Simulation summary

Compound	Symmetry	Case	Functional	Remark	Result	expt.
monoclinic Nb$_6$C$_5$(110) surface	-	9.0 Å slab	DFT-PBE	-	work function 3.2 eV	-
FeMnKAs$_2$(110) surface	Cmme, no. 67	7.3 Å slab	DFT-PBEsol	-	theoretical band gap 0.0 eV	-
ZnGeN$_2$	R3m, no. 160	C dopant on a N site (CN) (next to 1 Ge and 3 Zn), biaxially strained by -0.8% in the ordered crystal's own (0001) plane, 1 out of 14	DFT-PBEsol	doubtful: the moment doesn't fit the electron count, so bands are partly filled on this k-mesh	net spin moment of the cell 0.653 μB; largest spin moment on one atom 0.135 μB	-
InScYN$_3$	-	thin (010)-oriented layer, approximately 7 Å thick, indexed in the unit cell of the ordered structure	DFT (LDA)	-	ionization potential 4.2 eV	-
BiNa(110) surface	P4/mmm, no. 123	7.3 Å slab	DFT-PBE	-	density of states within about 0.2 eV of the Fermi level 0.925 states/eV per atom	-
GeSi$_9$	Cm, no. 8	-	DFT-PBEsol	-	formation energy 0.0 eV/atom	-
GeAsSe	Pnna, no. 52	-	r2SCAN+D3(BJ)	-	volume 26 Å³/atom	volume 24.94 Å³/atom (diffraction)
rhombohedral perovskite AlLaO$_3$	-	-	PBE+D3	doubtful: it includes the strain energy of another functional's geometry	formation energy -3.3 eV/atom	formation enthalpy -3588 kJ/mol for La2Al2O6 (298 K)